Simulation summary

TbFe2Ge2 (space group I4/mmm) by r2SCAN (remark: 4f moments left out) → net magnetic moment μ 1.1 μB per atom [experimental value: saturation moment per atom = 1.7 μB (in a saturating field, along c, 2 K, SQUID magnetisation at 70 kOe)]
Hf4Ca3SrO12 (space group Pm, no. 6) by r2SCAN → net magnetic moment μ 0.0 μB per atom
AgS (space group C2/m) by optB86b-vdW → net magnetic moment μ 0.0 μB per atom
Ca7Sb3N2 (space group I4/mmm) by r2SCAN → net magnetic moment μ 0.0 μB per atom
As2Se3 (space group C2/m, no. 12) by r2SCAN+rVV10 → net magnetic moment μ 0.0 μB per atom
CrAs (space group P63/mmc, no. 194) by r2SCAN → net magnetic moment μ 0.0 μB per atom [experimental value: CrAs (zincblende, F-43m): saturation moment per atom = 1.5 μB (film, 300 K, epitaxial on GaAs(001), field in plane, SQUID magnetometry)]
B31 RhSi by r2SCAN → net magnetic moment μ 0.0 μB per atom
Sn3Sr9N2 (space group P-3m1, no. 164) by HSE06 → net magnetic moment μ 0.1 μB per atom
Ra3Ga3N5 (space group C2/c) by r2SCAN → net magnetic moment μ 0.0 μB per atom
AlGa2As3 (space group I-4m2, no. 119) by r2SCAN → net magnetic moment μ 0.0 μB per atom
HgAg2SiSe2S2 (space group C2, no. 5) by r2SCANh → net magnetic moment μ 0.0 μB per atom
In2AgY (space group I4/mmm, no. 139) by r2SCAN → net magnetic moment μ 0.0 μB per atom